Calculated properties

## cubic CuCr<sub>4</sub>FeS<sub>8</sub> (F-43m)
BLYP results
density of states within about 0.4 eV of the Fermi level: 0.298 states/eV per atom
spin polarisation near the Fermi level: 76.70 %
largest spin moment on one atom: 3.288 μB
experiment: ordered moment 3.06 μB (powder, for Fe, neutron diffraction)

## monoclinic Pb<sub>8</sub>C<sub>5</sub>Ge<sub>3</sub> (Pm), at 10 GPa
PBEsol results
density of states within about 0.4 eV of the Fermi level: 0.334 states/eV per atom

## monoclinic In<sub>2</sub>AlN<sub>2</sub>P (Pm)
r²SCAN results
density of states within about 0.4 eV of the Fermi level: 0.049 states/eV per atom

## tetragonal NiMn (P4/mmm), constrained to the PtMn lattice
PBEsol results
density of states within about 0.4 eV of the Fermi level: 0.874 states/eV per atom
highest zone-centre vibration of the computed cell: 164.5 cm⁻¹
largest spin moment on one atom: 3.567 μB